[vdW-DF3-opt2] hexagonal Bi3(TeO6)(BO3) (#173): calculated minimum direct band gap = 2.84 eV
[hybrid DFT (HSE06)] NbCo3 (P63mc): unit-cell parameter a = 4.720 Å, lattice parameter c = 16.416 Å
[OFR2] cubic AlSb (#216): ΔH_f = -0.22 eV atom⁻¹ [expt.: formation enthalpy = -50.4 kJ/mol (zincblende, 298.15 K)]
[r2SCAN+D4] Mg4Nb2O9 (P-3c1): ΔH_f = -3.05 eV atom⁻¹ [expt.: formation enthalpy = -4424 kJ/mol (powder, DSC heat of reaction of MgO with Nb2O5)]
[BEEF-vdW] WCl6 (R-3): calculated minimum direct band gap = 1.84 eV
[PBE0] RbCaF3 (Pm-3m): mean atomic volume = 17.9 A^3/atom [expt.: volume = 17.56 Å³/atom (diffraction)]
[DFT-PBE] Nb5Ga3 (I4/mcm): unit-cell parameter a = 10.355 Å, lattice parameter c = 5.079 Å [expt.: a = 10.306, c = 5.07 Å (W5Si3 type)]
[vdW-DF-cx] triclinic Ba2B10O17 (#2): mean atomic volume = 10.6 A^3/atom [expt.: volume = 10.64 Å³/atom (296 K, diffraction)]
[HSEsol] YCo3B2 (P6/mmm): ΔH_f = -0.34 eV atom⁻¹
[r2SCANh] wurtzite-derived Zn2PN3: unit-cell parameter a = 9.322 Å, length of lattice vector b = 5.441 Å, lattice parameter c = 4.915 Å [expt.: a = 9.418, b = 5.44, c = 4.948 Å (powder X-ray diffraction, on the paper's own axes)]
[LAK] YAlO3 perovskite: mean atomic volume = 10.4 A^3/atom [expt.: YAlO3 (P63/mmc): volume = 12.34 Å³/atom (diffraction)]
[optB86b-vdW] monoclinic PbCu2O2 (#15): mean atomic volume = 15.1 A^3/atom [expt.: volume = 15.08 Å³/atom (diffraction)]
[optB86b-vdW] Na2MnGe2Se6 (I4/mcm): unit-cell parameter a = 7.739 Å, lattice parameter c = 18.925 Å [expt.: a = 7.772, c = 19.077 Å (153 K, diffraction)]
[revPBE+D3] B2 ScPt (#221): ΔH_f = -1.24 eV atom⁻¹ [expt.: formation enthalpy = -209.6 kJ/mol]
[G0W0 from HSE06] triclinic Ba6Al4(B6O13)(B6O14)(BO3)2 (#2), on the r2SCAN structure: calculated minimum direct band gap = 8.04 eV
[BEEF-vdW] orthorhombic Ba3ThSe7 (#44): mean atomic volume = 32.9 A^3/atom
[DFT (r2SCAN)] B2 YRh (Pm-3m): μ_spin(Rh) = 0.00 Bohr magnetons
[HSEsol] OsAl2 (I4/mmm): mean atomic volume = 13.5 A^3/atom
[AM05] hexagonal La2O2S (P-3m1): unit-cell parameter a = 4.022 Å, lattice parameter c = 6.884 Å [expt.: a = 4.051, c = 6.943 Å (hexagonal)]
[DFT-PBEsol] zinc blende CdSe (#216): calculated VBM–CBM gap = 0.48 eV [expt.: band gap = 1.7 eV (zincblende, 300 K)]
[HSEsol] monoclinic In6S7 (#11): mean atomic volume = 22.5 A^3/atom [expt.: volume = 22.86 Å³/atom (diffraction)]
[PET-OMATPES (a learned potential that was trained on r2SCAN), at its own relaxed structure and not DFT's] ZnSeO3 (Pbca): ΔH_f = -1.18 eV atom⁻¹ [expt.: ZnSeO3 (α): formation enthalpy = -636.8 kJ/mol (298 K, approximate, derived from dissolution enthalpy, acid solution calorimetry)]
[r2SCAN+rVV10] tetragonal TlAgTe2 (#119): mean atomic volume = 29.1 A^3/atom [expt.: volume = 29.23 Å³/atom (diffraction)]
[DD-r2SCANH with spin-orbit coupling] cubic BSb (#216), on the r2SCAN structure: calculated VBM–CBM gap = 1.15 eV
[DFT (LDA)] CsCl-type ScRu: unit-cell parameter a = 3.134 Å [expt.: a = 3.203 Å (CsCl type)]
[BLYP] CoP3 skutterudite: unit-cell parameter a = 7.882 Å [expt.: a = 7.707 Å]
[r2SCAN+D3] MnPd (Pm-3m): μ_spin(Mn) = 4.09 Bohr magnetons [expt.: MnPd (P4/mmm): ordered moment = 4.4 μB (for Mn, neutron diffraction)]
[hybrid DFT (HSE06)] rock salt LaTe (#225): unit-cell parameter a = 6.456 Å [expt.: a = 6.445 Å (X-ray diffraction)]
[revTPSS] orthorhombic BaH2: mean atomic volume = 18.2 A^3/atom [expt.: volume = 18.54 Å³/atom (diffraction)]
[r2SCAN+rVV10] tetragonal TmAu2 (#139): mean atomic volume = 19.6 A^3/atom [expt.: volume = 19.69 Å³/atom (diffraction)]
[optB86b-vdW] B2 CsAu: ΔH_f = -0.37 eV atom⁻¹
[DFT (r2SCAN)] fluorite-type CoSi2: unit-cell parameter a = 5.315 Å [expt.: a = 5.36 Å (fluorite, 298 K)]